{"formula": "Pb6S5 (lead sulfide)", "sg": "#12", "xc": "r²SCAN+SOC", "DOS within ~0.4 eV of EF [states/eV per atom]": 0.316}
{"formula": "BeZn2S2Se", "sg": "#156", "xc": "WC", "electron effective mass [m0]": 0.18}
{"formula": "HfTiVN3", "sg": "Imm2", "xc": "HSE", "remark": "doubtful: a missing or small moment may come from starting with too little spin, or none", "DOS within ~0.2 eV of EF [states/eV per atom]": 0.396}
{"formula": "intermetallic TaNbNi2", "sg": "#123", "xc": "GGA-PBEsol", "resistivity ρ at 300 K [μΩ-cm]": 15.7}
{"formula": "intermetallic ZrCr2Mn", "sg": "#216", "xc": "HISS", "lowest ω_opt(Γ) (< 0 if imaginary) [cm⁻¹]": 212.7}
{"formula": "In4N3As", "sg": "#6", "xc": "r²SCAN", "lowest ω_opt(Γ) (< 0 if imaginary) [cm⁻¹]": 50.33}
{"formula": "ScZrP2 (scandium zirconium phosphide)", "sg": "#12", "xc": "DFT-LDA", "computed energy gap [eV]": 0.00}
{"formula": "Mg2HgZnS4", "sg": "P3m1", "case": "at 4 GPa", "xc": "GGA-PBEsol", "remark": "doubtful", "⟨ε∞⟩": 5.668, "polarization-averaged long-wavelength refractive index": 2.381}
{"formula": "K2PdH2 (potassium palladium hydride)", "sg": "#139", "xc": "TM", "electron effective mass [m0]": 0.30}
{"formula": "Al3GaP2Sb2", "sg": "#5", "xc": "GGA-PBEsol", "average volume per atom [Å3/atom]": 24.3}
{"formula": "4H hexagonal Ag", "case": "-2% (0001) biaxial strain", "xc": "GGA-PBEsol", "lowest ω_opt(Γ) (< 0 if imaginary) [cm⁻¹]": 49.66}
{"formula": "Sr2AuO2Br", "sg": "R-3m", "xc": "HSE06+BSE", "binding energy of the first direct exciton [eV]": 0.949, "first bright exciton energy EX [eV]": 2.945, "n_BSE(589 nm)": 2.075}
{"formula": "KNa2As", "sg": "Pmmn", "xc": "PET-OMat-S (machine-learned potential)", "E_form [eV atom⁻¹]": -0.38}
{"formula": "Au2Ni2SnSb", "sg": "I4mm", "xc": "GGA-PBEsol", "average volume per atom [Å3/atom]": 17.2}
{"formula": "BaRhGeSi2", "sg": "#107", "xc": "r²SCAN", "DOS within ~0.2 eV of EF [states/eV per atom]": 0.391, "Drude plasma energy ħω_p averaged over directions [eV]": 3.958, "ab-plane unscreened plasma frequency [eV]": 3.957, "Drude ħω_p (c-axis component) [eV]": 3.961, "product of resistivity and electron mean free path, averaged over directions [10⁻¹⁶ Ω m²]": 19.14, "basal-plane ρλ [10⁻¹⁶ Ω m²]": 18.48}
{"formula": "Rh7Ga", "sg": "Fm-3m", "xc": "PBEsol+SOC", "remark": "doubtful: it includes the strain energy of another functional's geometry", "E_form [eV atom⁻¹]": -0.16}
{"formula": "RuNi3Si2", "sg": "P4mm", "xc": "HSE", "average volume per atom [Å3/atom]": 11.5}
{"formula": "Ca2PdPtGa4Sn2", "sg": "#38", "xc": "MS2", "DOS within ~0.4 eV of EF [states/eV per atom]": 0.360}
{"formula": "SbOF", "sg": "#4", "xc": "SevenNet-l3i5+D3(BJ) (machine-learned potential)", "frequency of the highest optical mode at Γ in the computed cell [cm⁻¹]": 666.9}
{"formula": "HfZrSi2As2", "sg": "P4mm", "case": "on the lattice of HfZrGe2As2", "xc": "HSE", "remark": "doubtful", "DOS within ~0.2 eV of EF [states/eV per atom]": 0.265}
{"formula": "ScRh3B2", "sg": "P6/mmm", "case": "on the lattice of YRh3B2", "xc": "r²SCAN", "remark": "without LO-TO splitting", "highest-frequency Γ mode without LO–TO splitting [cm⁻¹]": 582}
{"formula": "La6IrO12", "sg": "R-3", "case": "+1.6% uniaxial strain along [0001]", "xc": "GGA-PBEsol", "average volume per atom [Å3/atom]": 15.7}
{"formula": "K2CdSnS3Se", "sg": "#8", "xc": "r²SCAN", "remark": "doubtful", "reciprocal of the direction-averaged inverse hole effective mass [m0]": 1.602}
{"formula": "Li2TiF6 (lithium titanium fluoride)", "sg": "#162", "xc": "GGA-PBEsol", "average volume per atom [Å3/atom]": 10.2, "experiment": "Li2TiF6 (P42/mnm): volume = 10.64 Å³/atom (diffraction)"}